DFT results

Calculations on Mg₂Cs₂PSb in P4mm with GGA-PBEsol yield a bulk modulus of 21 GPa.

With r²SCAN, we obtain for LuB₆ in Pm3̄m a density of states within about 0.2 eV of the Fermi level of 0.114 states/eV per atom.

With LDA, we obtain for MgTl2SiSe4 in I-42m (+2% biaxial strain in the (001) plane, other dimensions held) an energy relative to the unstrained cell of 4.405 meV/atom and a mean in-plane stress, positive in tension of 1.395 GPa.

With PBEsol+DMFT, we obtain for A15 Cr₃Si (-1.2% equibiaxial strain in (001)) a largest lasting moment of a d shell in the paramagnet of 0.156 μB, a largest instantaneous moment of a d shell of 1.910 μB and a mass enhancement of the quasiparticles of 1.231.

With optB88-vdW, we obtain for SnN in P6̄2m a density of states within about 0.2 eV of the Fermi level of 0.147 states/eV per atom.

Calculations on Al₂TaTi in Cmmm with PBEsol+DMFT yield a largest lasting moment of a d shell in the paramagnet of 0.201 μB, a largest instantaneous moment of a d shell of 1.619 μB and a mass enhancement of the quasiparticles of 1.131.

Calculations on ZnAg₃ in I4/mmm with HSE06 yield a volume of 16.9 Å³/atom.

Calculations on Tl2SeI4 in I4/mmm with SCAN yield a calculated smallest direct gap of 1.603 eV.

Calculations on Al₃N₂As in P3m1 with TPSS yield a density of states within about 0.2 eV of the Fermi level of 0.183 states/eV per atom.

Calculations on CsBr₂ in C2/m with GGA-PBEsol yield a volume of 43.0 Å³/atom.

With GGA-PBEsol, we obtain for AgCuHgSiTe4 in I-4 a lowest optical phonon at the zone centre (negative if imaginary) of 28.11 cm⁻¹.

Calculations on Ag2O3 in Fdd2 (+3% uniaxial strain along [001]) with SevenNet-l3i5+D3(BJ) (machine-learned potential) yield a volume of 12.9 Å³/atom. As measured, unstrained Ag2O3 (Fdd2) has a volume of 12.36 Å³/atom (diffraction).

Calculations on W2AlC in P63/mmc (-2.25% biaxial strain in the (10-10) plane) with LDA yield a density of states within about 0.2 eV of the Fermi level of 0.573 states/eV per atom.

Calculations on Ag₃PS₄ in P4̄3m with r²SCAN yield a hole mass (harmonic mean over directions) of 0.774 m_e.

With LDA, we obtain for Mg₅Cd₂Se₇ in R3m an electron effective mass of 0.13 m_e.

With HSEsol, we obtain for BaSr3Ni4Si4 in I4mm (+2.25% biaxial strain in the (100) plane, other dimensions held) a calculated band gap of 0.00 eV.

Calculations on SrS₃ in Pc with LDA (remark: doubtful: it includes the strain energy of another functional's geometry) yield a formation energy of -1.18 eV/atom.

With LDA, we obtain for chalcopyrite SnCdAs₂ (+1% uniaxial deformation along [110]) an energy relative to the unstrained cell of 0.619 meV/atom and a uniaxial stress, positive in tension of 0.729 GPa.

With PBEsol+D3(BJ), we obtain for CaClI in C2/m a calculated band gap of 4.09 eV.

With rMS-RPBEl, we obtain for Ag₂As in P4/nmm (remark: doubtful: it includes the strain energy of another functional's geometry) a formation energy of 0.11 eV/atom.

With r²SCAN, we obtain for In₄AsPSb₂ in Cm (remark: without LO-TO splitting) a highest zone-center phonon of 301 cm-1.

Calculations on Al2SeS in P3m1 with BEEF-vdW yield a lowest optical phonon at the zone centre (negative if imaginary) of 16.12 cm⁻¹.

Calculations on AgBiSrSe₃ in Cmcm with GGA-PBEsol yield a lowest optical phonon at the zone centre (negative if imaginary) of 28.21 cm⁻¹.

With GGA-PBEsol, we obtain for TaNb3Mo4 in Pmmm (+0.8% uniaxial strain along [010]) a volume of 16.3 Å³/atom.

With GGA-PBEsol, we obtain for chalcopyrite MgGeP₂ ([100], [001] shear strain component = +2.25%) a calculated band gap of 1.26 eV. Measurements on unstrained MgGeP2 (sphalerite, F-43m) find a band gap of 2.0 eV.

With LDA (VWN), we obtain for CuLuSi in P6₃mc (+3% equibiaxial strain in (0001)) a calculated band gap of 0.00 eV.

With PET-OMat-S (machine-learned potential), we obtain for Pb₂Ag₂ScCa in P3̄m1 (same cell size and shape as CaScCu₂Pb₂) a lowest optical phonon at the zone centre (negative if imaginary) of 59.94 cm⁻¹.

With HSE06, we obtain for In₂ZnTi in P4/mmm (same cell size and shape as ScZnIn₂) (remark: doubtful: differences from other cells or methods may come from unequal k-meshes, smearings or other settings) a lowest optical phonon at the zone centre (negative if imaginary) of 78.75 cm⁻¹.

Calculations on PdTi₂Te₃Se₃ in R3 with rVV10 yield a lowest optical phonon at the zone centre (negative if imaginary) of 32.71 cm⁻¹.

Calculations on GaZnCuTi in Pmmm with PET-OMat-S (machine-learned potential) yield a shear modulus (Hill average) of 48.19 GPa, a Young's modulus (Hill average) of 126.6 GPa, a Poisson's ratio (Hill average) of 0.314, a longitudinal speed of sound in a polycrystal of 5.022 km/s, a transverse speed of sound in a polycrystal of 2.618 km/s and an elastic Debye temperature of 357.2 K.

Calculations on MgHg6Se5Te2 in R3m with r²SCAN yield a volume of 30.9 Å³/atom.

Calculations on ZnMg₃Se₄ in I4̄2m with GGA-PBEsol yield a calculated band gap of 2.17 eV.